Task: estimate the optB88-vdW result for rock-salt CaS.
Answer: hole effective mass (harmonic mean over directions) 0.502 m_0

Q: What does r²SCAN give for HgTe [#216]?
A: The cell volume per atom is 36 Å^3/atom.
When it is measured, the volume is 34.01 Å³/atom (diffraction).

Q: What does DFT-LDA give for HfTi2VO8 [Pm] (+1.6% uniaxial strain along [100])?
A: The net magnetic moment μ is 0.1 μ_B/atom.

Task: estimate the GGA-PBEsol result for Fe4N [Pm-3m] (spins ferromagnetic).
Answer: net magnetic moment μ 1.6 μ_B/atom
Measurements on Fe4N (γ′, antiperovskite, Pm-3m) find a saturation moment per atom of 1.77 μB (0 K).

Task: estimate the PBE+SOC result for Ti<sub>3</sub>Pt<sub>3</sub>Ge<sub>2</sub>Si [#156].
Answer: calculated smallest direct gap 1.183 eV

Q: What does GGA-PBE give for RbZn<sub>4</sub>As<sub>3</sub> [#123] (+0.75% isotropic strain within the (001) plane)?
A: The cell volume per atom is 24 Å^3/atom.
As measured, unstrained RbZn4As3 (P4/mmm) has a volume of 22.52 Å³/atom (200 K, diffraction).

Task: estimate the r²SCAN result for Zr<sub>3</sub>Ge<sub>3</sub>N<sub>8</sub> [#5] (+1% isotropic strain within the (100) plane).
Answer: calculated smallest direct gap 1.992 eV

Q: What does r²SCAN give for δ-HAlO<sub>2</sub> [#31]?
A: The cell volume per atom is 7 Å^3/atom.
In experiments on it, the volume is 7.05 Å³/atom (diffraction).

Task: estimate the DFT-LDA result for Ga4TeSe3 [P3m1] (+0.75% shear strain between [1-100] and [0001]) (remark: doubtful: the gap is so narrow that the bands may be inverted).
Answer: CBM effective mass 0.06 m_0

Q: What does SCAN give for AgO<sub>4</sub>I [#121] (remark: doubtful: the gap is so narrow that the bands may be inverted)?
A: The hole effective mass (harmonic mean over directions) is 1.918 m_0.

Task: estimate the MACE-MPA-0 (machine-learned potential) result for PdPtSi2 [P21/m].
Answer: cell volume per atom 15 Å^3/atom

Q: What does GGA-PBEsol give for a 2D sheet of VMoS<sub>3</sub>Se (at the lattice parameters of WMoS<sub>3</sub>Se)?
A: The mean nearest-neighbor separation is 2.360 angstrom, the out-of-plane distance between the outermost atoms is 3.189 angstrom and the average of the 6 shortest interatomic distances from the V site is 2.376 angstrom.

Q: What does GGA-PBEsol give for HfSiC2 [R3m] (remark: doubtful)?
A: The CBM effective mass is 0.43 m_0.

Q: What does rev-vdW-DF2 give for NaFeO<sub>2</sub> [#166] (spin-unpolarized) (remark: doubtful)?
A: The density of states within about 0.4 eV of the Fermi energy is 0.972 states/eV per atom.

Task: estimate the GGA-PBEsol result for Ti<sub>2</sub>CSn MAX phase [#194].
Answer: density ρ 6.465 g/cm³, mean nearest-neighbor separation 2.325 angstrom, a 3.139 angstrom, cell parameter along the c axis 13.64 angstrom and average of the 6 shortest interatomic distances from the C site 2.122 angstrom
As measured, Ti2CSn (P63/mmc) has a density of 6.36 g/cm³ (211 MAX phase, theoretical density from lattice parameters) and a = 3.163, c = 13.675 Å.

Task: estimate the GGA-PBE result for a 2D sheet of WMoO<sub>6</sub> (remark: doubtful).
Answer: ionization potential 8.4 eV

Task: estimate the MACE-MPA-0 (machine-learned potential) result for Pb<sub>2</sub>ZrTiO<sub>6</sub> [#225].
Answer: formation energy from the elements -2.5 eV atom⁻¹

Task: estimate the GFN1-xTB (tight binding) result for 2H-Ge (+1.2% isotropic strain within the (0001) plane).
Answer: lowest q = 0 optical phonon frequency ν<sub>opt</sub> (minus sign if imaginary) 50.11 cm-1

Task: estimate the GFN1-xTB (tight binding) result for brookite TiO2 [Pbca] (+1.6% biaxial strain in the (010) plane).
Answer: energy relative to the unstrained structure 3.655 meV/atom and mean biaxial stress (tension positive) 3.715 GPa

Q: What does GGA-PBE give for CaNi<sub>4</sub>O<sub>8</sub> [#166]?
A: The net magnetic moment μ is 0.1 μ_B/atom.

Task: estimate the GGA-PBE result for half-Heusler ZrCoSb [#216].
Answer: hole effective mass (harmonic mean over directions) 1.255 m_0

Q: What does PBE+D3(BJ) give for BiSbSe<sub>3</sub> [#160]?
A: The cell volume per atom is 27 Å^3/atom.

Q: What does r²SCAN give for CuNiSn [#139] (at the lattice parameters of CuAuSn)?
A: The density of states within about 0.2 eV of the Fermi energy is 0.688 states/eV per atom.

Task: estimate the HSE result for a sheet of HfSeTe.
Answer: ionization potential 5.0 eV

Q: What does GGA-PBE give for Na<sub>4</sub>Au<sub>2</sub>SbAs [#38] (remark: doubtful)?
A: The CBM effective mass is 0.13 m_0.

Q: What does WC give for Zr<sub>2</sub>W<sub>2</sub>C<sub>3</sub> [#160] (+1% (0001) biaxial strain, out-of-plane dimension fixed)?
A: The density of states within about 0.2 eV of the Fermi energy is 0.463 states/eV per atom.

Task: estimate the rev-vdW-DF2 result for 2H-MoTe<sub>2</sub> [#194] (-2% isotropic strain within the (0001) plane) (remark: without LO-TO splitting).
Answer: top zone-centre optical mode 287 cm-1
In experiments on unstrained MoTe2 (P63/mmc), the highest zone-centre phonon is 290 cm⁻¹ (micro-Raman).

Q: What does PET-MAD-S 1.6 (machine-learned potential) give for Al<sub>2</sub>NAs [#31] (+1% uniaxial strain parallel to [100])?
A: The cell volume per atom is 15 Å^3/atom.

Task: estimate the SCAN result for SnCuO<sub>2</sub> [#99].
Answer: density of states within about 0.2 eV of the Fermi energy 0.364 states/eV per atom and mean Fermi speed 3.807 10⁵ m/s

Task: estimate the GGA-PBEsol result for GaAl<sub>2</sub>P<sub>3</sub> [#156].
Answer: density ρ 2.946 g/cm³, mean nearest-neighbor separation 2.363 angstrom, a 3.861 angstrom, cell parameter along the c axis 9.457 angstrom and average of the 4 shortest interatomic distances from the P site 2.364 angstrom

Q: What does GGA-PBEsol give for CaMnBi<sub>2</sub> [#129]?
A: The formation energy from the elements is -0.3 eV atom⁻¹.

Task: estimate the PBE+U result for NaAg<sub>3</sub>Fe<sub>4</sub>F<sub>12</sub> [#6].
Answer: highest spin moment of any atom 3.770 μB